Li4Re4O8BrF15 in Pm was studied in HSE06, where its calculated smallest valence-to-conduction band separation at the same k-point equals 3.44 eV and its calculated SOC-corrected band gap equals 3.29 eV.
Li8HgCd3Cl16 in Pm was studied in r2SCAN+rVV10, where its calculated smallest valence-to-conduction band separation at the same k-point equals 2.63 eV.
phoenicochroite (Pb2CrO5) was studied in r2SCAN, where its calculated smallest valence-to-conduction band separation at the same k-point equals 2.17 eV.
the rubidium copper chloride Rb4CuCl5 in C2/m was studied in r2SCAN+rVV10, where its calculated smallest valence-to-conduction band separation at the same k-point equals 3.78 eV.
PbFCl-type LaSeF in P4/nmm was studied in HSE06, where its calculated smallest valence-to-conduction band separation at the same k-point equals 1.97 eV. As measured, it has a band gap of 2.2 eV.
Within HSE06, BaBiO2I in P4/nmm is found to have a calculated smallest valence-to-conduction band separation at the same k-point of 2.10 eV.
Within LDA, Al2V2Re2O15 in R-3m is found to have a calculated smallest valence-to-conduction band separation at the same k-point of 2.41 eV.
Within HSE06+D3, defect chalcopyrite HgGa2Se4 is found to have a calculated smallest valence-to-conduction band separation at the same k-point of 1.96 eV, a crystal density of 6.30 g/cm^3 and an E_compound − E_competing phases of -32 meV/atom. In the lab, it shows a smallest direct gap of 1.95 eV (thiogallate, 300 K, optical) and a density of 6.1 g/cm³ (direct experimental density, not x-ray).
Within r2SCAN+rVV10, the rubidium silver chloride RbAgCl2 in R-3m is found to have a calculated smallest valence-to-conduction band separation at the same k-point of 4.21 eV.
orthorhombic Bi2S3 was studied in HSE06, where its calculated smallest valence-to-conduction band separation at the same k-point equals 2.07 eV. When Bi2S3 (Pnma) is measured, the smallest direct gap is 1.7 eV (electrodeposited film).
Si3BC3P in P3m1 was studied in r2SCAN, where its calculated smallest valence-to-conduction band separation at the same k-point equals 3.47 eV.
the gallium vanadium oxide GaVO4 in Cmcm was studied in HSE06, where its calculated smallest valence-to-conduction band separation at the same k-point equals 4.85 eV.
Within HSE06, Cs3Hg2F7 in I4/mmm is found to have a calculated smallest valence-to-conduction band separation at the same k-point of 4.73 eV.
Within HSE06, the potassium bismuth sulfide K3BiS3 in P2_13 is found to have a calculated smallest valence-to-conduction band separation at the same k-point of 3.41 eV.
WTeSe in P-3m1 was studied in HSE06, where its calculated smallest valence-to-conduction band separation at the same k-point equals 1.80 eV.
Within r2SCAN, Tm2Sn2O7 in Fd-3m (remark: 4f levels left out) is found to have a calculated smallest valence-to-conduction band separation at the same k-point of 3.55 eV.
the strontium gallium nitride Sr3GaN3 in P6_3/m was studied in HSE06, where its calculated smallest valence-to-conduction band separation at the same k-point equals 1.54 eV.
GeNF in R-3m was studied in HSE06, where its calculated smallest valence-to-conduction band separation at the same k-point equals 4.98 eV.
Within r2SCAN, Mg3(BO3)2 in Pnnm is found to have a calculated smallest valence-to-conduction band separation at the same k-point of 6.52 eV.
BiTeI in P3m1 was studied in HSE06, where its calculated smallest valence-to-conduction band separation at the same k-point equals 1.76 eV. Measurements on BiTeI (P-3m1) find a band gap of 0.38 eV.
defect chalcopyrite CdGa2Se4 was studied in HSE06, where its calculated smallest valence-to-conduction band separation at the same k-point equals 2.28 eV. As measured, it has a smallest direct gap of 2.32 eV (thiogallate, 300 K, allowed transition, optical).
PaON in P4/nmm was studied in HSE06, where its calculated smallest valence-to-conduction band separation at the same k-point equals 3.10 eV.
BaOsO5 in Cm (no spin) was studied in r2SCAN+rVV10, where its calculated smallest valence-to-conduction band separation at the same k-point equals 1.72 eV.
Within HSE06+D3, YBi2O4F in P4/mmm is found to have a calculated smallest valence-to-conduction band separation at the same k-point of 2.57 eV and a crystal density of 8.21 g/cm^3.
GeO(SO4) in C2/c was studied in HSE06, where its calculated smallest valence-to-conduction band separation at the same k-point equals 5.68 eV.
half-Heusler HfIrSb in F-43m was studied in HSE06, where its calculated smallest valence-to-conduction band separation at the same k-point equals 1.76 eV.
Sc2O2Se in I4/mmm was studied in r2SCAN+rVV10, where its calculated smallest valence-to-conduction band separation at the same k-point equals 2.50 eV.
the calcium magnesium copper phosphide Ca3Mg5Cu2P6 in P3m1 was studied in HSE06, where its calculated smallest valence-to-conduction band separation at the same k-point equals 2.05 eV.
Within HSE06, the copper rhodium chloride Cu3RhCl6 in R-3 is found to have a calculated smallest valence-to-conduction band separation at the same k-point of 2.52 eV.
PbThTe3 in Pnma was studied in HSE06, where its calculated smallest valence-to-conduction band separation at the same k-point equals 1.19 eV.
wurtzite SiC was studied in HSE06, where its calculated smallest valence-to-conduction band separation at the same k-point equals 5.06 eV. When SiC (3C, F-43m) is measured, the smallest direct gap is 6.0 eV (298 K).
Rb2SbF5 in Cmcm was studied in HSE06, where its calculated smallest valence-to-conduction band separation at the same k-point equals 6.24 eV.